CaBaGe (Pnma) | r²SCAN | static permittivity: 29.7
KAsF₆ (F4̄3m) | r²SCAN+rVV10 | static permittivity: 3.3
SnK₂As₂ (Ibam) | r²SCAN+rVV10 | static permittivity: 11.8
ordered K₁.₅Li₀.₅AuP (C2/m) | r²SCAN+rVV10 | static permittivity: 13.7
TiZr₂GeO₈ (I4̄) | r²SCAN | static permittivity: 22.6
IrAsSe (P213) | r²SCAN+rVV10 | static permittivity: 18.6
MgVO₅PF₂ (Aea2) | r²SCAN | static permittivity: 8.9
CaNbVO6 (P1) | r²SCAN+rVV10 | static permittivity: 21.2
cubic perovskite MgRbF₃ | r²SCAN | static permittivity: 5.8
NaKSe (Pnma) | r²SCAN+rVV10 | static permittivity: 7.5
ScHo₃O₆ (R3̄) | r²SCAN | static permittivity: 12.7
ZrBa₂Se₄ (I4/mmm) | r²SCAN+rVV10 | static permittivity: 49.0
InB₅O₁₀H₂ (C2) | r²SCAN | static permittivity: 8.0
AlCdSiAs₃ (C222₁) | r²SCAN+rVV10 | static permittivity: 12.3
Th₂SiP₆O₂₁ (P6₃/m) | r²SCAN | static permittivity: 6.3
defect chalcopyrite In₂CdTe₄ (I4̄) | r²SCAN+rVV10 | static permittivity: 11.5
CsLuTe2 (R-3m) | r²SCAN | static permittivity: 11.7
YAg₃C₆N₆ (R3̄m) | r²SCAN | static permittivity: 3.7
Lu₃Rb₅F₁₄ (P4/mnc) | r²SCAN | static permittivity: 10.3
ordered Rb₁.₂₅Na₁.₇₅LuF₆ (P2) | r²SCAN | static permittivity: 7.8
VNaO₃ (R3c) | r²SCAN | static permittivity: 16.4 [lab value: VNaO3 (α, C2/c): static permittivity = 17 (single crystal, along Z)]
WLu₆O₁₂ (R3̄) | r²SCAN | static permittivity: 23.8
TaMgC₂O₅ (C2/m) | r²SCAN+rVV10 | static permittivity: 12.5
1T-Sc₂CCl₂ | r²SCAN+rVV10 | static permittivity: 20.1
Na2TiGeO5 (Ima2) | r²SCAN | static permittivity: 16.1
HfBeF₆ (P1) | r²SCAN | static permittivity: 6.1
BiLiCl₄ (I4₁/a) | r²SCAN+rVV10 | static permittivity: 38.3
SnZrS₄ (P2/m) | r²SCAN+rVV10 | static permittivity: 31.2
Zn₂BaO₃ (Cmc2₁) | r²SCAN | static permittivity: 12.9
Bi₂Te₃ (R3̄m) | GGA-PBE | static permittivity: 70.0 [lab value: static permittivity = 75 (single crystal, along c, 15 K, far-infrared reflectivity)]
ferroelectric NbLiO₃ | r²SCAN | static permittivity: 34.4 [lab value: static permittivity = 28 (single crystal, along polar axis)]
RaLiF₃ (Pm3̄m) | r²SCAN+rVV10 | static permittivity: 11.9